Nb2CP (P63/mmc): theory against experiment

Lattice constant a
- expt.: 3.28 Å (powder)
- expt.: 3.287 Å (293 K, powder XRD)
- calculated, r²SCAN: 3.305 Å
- calculated, PBEsol: 3.266 Å

Density
- expt.: 7.09 g/cm³ (theoretical density from lattice parameters)
- calculated, PBEsol: 7.127 g/cm³
- calculated, PBE: 6.94 g/cm³
- calculated, r2SCAN+rVV10: 6.99 g/cm³
- calculated, r²SCAN: 6.96 g/cm³

Lattice constant c
- expt.: 11.5 Å (powder)
- expt.: 11.553 Å (293 K, powder XRD)
- calculated, PBEsol: 11.54 Å
- calculated, r²SCAN: 11.54 Å